| Compound | Symmetry | System | expt. | Functional | Remark | Cell volume per atom [Å^3/atom] |
|---|---|---|---|---|---|---|
| CrTiCN | Cm | - | - | DFT-PBEsol | - | 9.0 |
| ordered AlSe0.75S0.25 | P3m1, trigonal | - | - | PBE+D3(BJ) | doubtful | 23.8 |
| Li2PbGeS4 | I-42m | - | - | DFT (r2SCAN) | - | 20.9 |
| TiNbN2 | P4/mmm | +2% uniaxial strain along [100] | - | DFT-PBE | - | 10.3 |
| C4MoTi2Zr | C2/m, monoclinic | - | - | DFT-PBE | - | 10.9 |
| Cu2GePbS4 | I-4, tetragonal | (001) plane strained biaxially by +1.2% | - | DFT-PBEsol | - | 21.3 |
| TaW | Cmmm | -2.25% uniaxial strain along [001] | - | EAM (force field) | - | 16.6 |
| AuHO2 | Pmn21, orthorhombic | - | - | MACE-MPA-0 (machine-learned potential) | doubtful: it relaxed to a cell whose proportions differ from the given one's by over 8% | 14.7 |
| Ag | Fm-3m, cubic | - | volume = 17.06 Å³/atom (diffraction) | r2SCAN+rVV10 | - | 17.0 |
| AlCo5RuTa | Pmm2, orthorhombic | - | - | DFT-PBEsol | - | 11.6 |
| δ-NW | - | - | volume = 10.23 Å³/atom (diffraction) | DFT (r2SCAN) | - | 10.2 |
| tetragonal O3W | P4/nmm, tetragonal | - | volume = 13.83 Å³/atom (diffraction) | PET-OMat-S (machine-learned potential) | doubtful | 14.3 |
| ScTaPd2Ge2 | R3m | - | - | DFT-PBE | - | 18.7 |
| ordered Sn0.875Si0.125 | P3m1, trigonal | (10-10) plane strained biaxially by +1.5% | - | GFN1-xTB (tight binding) | - | 33.0 |
| SnGe2Si3N8 | C2/m | - | - | DFT (LDA) | - | 9.6 |
| AlInPSb | P3m1, trigonal | (11-20) plane strained biaxially by +1.5% | - | DFT-PBEsol | - | 27.8 |